First-principles data

Compound & Space group & Method & Result & measured \\
\hline
La3Ga3Al2O12 & Ia-3d & r²SCAN & heat of formation -3.04 eV/atom & - \\
Zn3Ge2Te5 & R3m & r2SCAN+rVV10 & calculated band gap 1.27 eV & - \\
CaYZnGaAs2O2 & R3m & HSE06 & limited density-of-states mass md for electrons with the HSE06 hybrid functional 0.16 m₀ & - \\
orthorhombic perovskite calcium zirconate & - & r²SCAN & bulk modulus B 163 GPa & bulk modulus = 154 GPa (high-pressure diffraction) \\